DFT results

crystal; symmetry; case; measured; theory; remark; result
ordered Ba₀.₂₅Sr₀.₇₅F₂; R3̄m; under biaxial strain of -1% in the (0001) plane; -; DFT (PBEsol); -; "unit-cell edge length a 4.114 angstrom; unit-cell parameter c 41.04 angstrom; calculated density 4.573 g/cm^3; average distance from each atom to its closest neighbor 2.502 angstrom; minimum distance from Sr to its nearest neighbors 2.485 angstrom; first-shell Sr bond distance (max.) 2.513 angstrom"
ordered Sn₀.₅Ge₀.₅Se; -; two-dimensional structure; -; DFT-LDA; doubtful: it includes the strain energy of another functional's geometry; E_f -0.23 eV/atom
AlAsGaN; P3m1; -; -; DFT (PBE); -; average volume per atom 16.6 Å3/atom
ordered Hf₀.₂₅Ti₀.₇₅Si; Pm; +2.4% strain along [001], no Poisson relaxation; -; r2SCAN meta-GGA; -; density of electronic states g(E) within roughly 0.2 eV on either side of the Fermi level 0.271 states/eV per atom
Ag₉AuIn₂; Cmmm; under 3 GPa; -; DFT (PBE); -; average volume per atom 18.0 Å3/atom
ordered W₀.₂₅Mo₀.₇₅S₀.₅Se₁.₅; Cm; under biaxial strain of -4.5% in the (100) plane; -; r2SCAN+D3(BJ); -; "first-shell S bond distance (max.) 2.379 angstrom; out-of-plane strain ε_⊥ for the (100) orientation 2.050 %"
Co₂NiPdSn₄; P3̄m1; -; -; vdW-DF-C09; -; E_f -0.15 eV/atom
Na₂NiO₄Ti; P2/m; under biaxial strain of +0.75% in the (100) plane; -; DFT (PBE); -; magnetic moment per atom 0.25 μB per atom
Ca₂O₆SnTi; P4/mmm; -; -; rigid-ion Morse (force field); -; "G_VRH 99.33 GPa; Hill-averaged Young's modulus 248.6 GPa; C11 301.7 GPa; C12 96.33 GPa; C13 98.91 GPa; C33 308.7 GPa"
AlCuIr; P3m1; under 9 GPa; -; DFT (PBEsol); -; average volume per atom 12.9 Å3/atom
Ni; Im3̄m; under 10 GPa; Ni (Fm-3m) at ambient pressure: volume 10.94 Å³/atom (diffraction); MEAM (force field); -; average volume per atom 10.4 Å3/atom
Cu₂Na; P6/mmm; -; -; r2SCAN meta-GGA; doubtful; mean carrier speed at the Fermi energy 10.06 10⁵ m/s
Mg2TiSiO6; R3; -; -; PBE+U; -; conduction-band effective mass 2.17 m_e
CMoNTi; P3m1; -; -; PET-MAD-S 1.6 (machine-learned potential); -; E_f -0.66 eV/atom
Mo₂NbS₈W; Pmm2; -; -; DFT-LDA; -; calculated E_g 0.00 eV
Ga₂InN₃; I4̄m2; under uniaxial strain of -2% in the [001] direction; -; DFT (PBEsol); -; average volume per atom 12.6 Å3/atom
CoNi₄Si₁₀; I4/mmm; -3% strain along [100], no Poisson relaxation; -; DFT (PBEsol); doubtful; density of electronic states g(E) within roughly 0.4 eV on either side of the Fermi level 0.221 states/eV per atom
Cd₂I₃P₃Si₂; Cm; under 4 GPa; -; DFT-LDA; -; average volume per atom 21.4 Å3/atom
FeO₆Pb₂Ta; P4/mmm; under biaxial strain of +0.8% in the (001) plane; -; HSE06 hybrid DFT; not the ground state; magnetic moment per atom 0.50 μB per atom
AlO₈ScTa₂; P2; -; -; SevenNet-l3i5+D3(BJ) (machine-learned potential); without LO-TO splitting; highest optical phonon frequency at Γ 821 cm⁻¹
Ga₂InP₃; P3m1; under uniaxial strain of -2% in the [0001] direction; -; HSE06@PBE; -; calculated E_g 1.80 eV
AsMnNa; P4/nmm; -; a = 4.199 Å (powder, 14 K, neutron diffraction), density 4.09 g/cm³ (Cu2Sb type, measured density); DFT (PBEsol); -; "unit-cell edge length a 4.028 angstrom; unit-cell parameter c 7.029 angstrom; calculated density 4.451 g/cm^3; average distance from each atom to its closest neighbor 2.664 angstrom"
InSbTe2Se; -; sheet; -; HSE06 hybrid DFT; doubtful; ionization potential 5.74 eV
AuAlTeSe; Pmm2; -; -; PET-OMat-S+D3(BJ) (machine-learned potential); -; average volume per atom 23.8 Å3/atom
Mo₂NbTe₈W; P6̄m2; -; -; RPBE; -; density of electronic states g(E) within roughly 0.4 eV on either side of the Fermi level 0.275 states/eV per atom
Co₂Hf; Fd3̄m; under 12 GPa; -; DFT (PBE); -; lowest zone-center optical phonon frequency (negative if imaginary) 107.8 cm⁻¹
C₂SiW; P3m1; -; -; PET-MAD-S 1.6 (machine-learned potential); without LO-TO splitting; highest optical phonon frequency at Γ 832 cm⁻¹
ordered Mg₀.₅Zn₀.₅S₀.₇₅Se₀.₂₅; P3m1; under biaxial strain of +1.6% in the (101̄0) plane; -; BLYP+D3; -; average volume per atom 22.7 Å3/atom
SnS2; -; sheet, +2% uniaxial strain along a shortest lattice vector; -; DFT (PBEsol); -; conduction band minimum below the vacuum level 5.37 eV
ordered Sn₀.₃₁₂₅Ge₀.₆₈₇₅; Pm; under biaxial strain of -0.8% in the (001) plane; -; HSE06 hybrid DFT; doubtful: the step to a band edge, which was taken from another method's bands, may not hold here; calculated E_g 0.00 eV
NiO₆TiY₂; P2₁/c; -; -; PBE+U; -; E_f -3.35 eV/atom
B3PAsSb; Imm2; -; -; r2SCAN+rVV10; -; m_h* (harmonic average over directions) 0.228 m_e